When Na$_4$O$_{12}$Ti$_5$ (space group P-3, No. 147) is calculated with r2SCAN+rVV10, the mean atomic volume is 11.0 A^3/atom. Experimentally, Na4O12Ti5 (P3) has a volume of 11.15 Å³/atom (295 K, diffraction).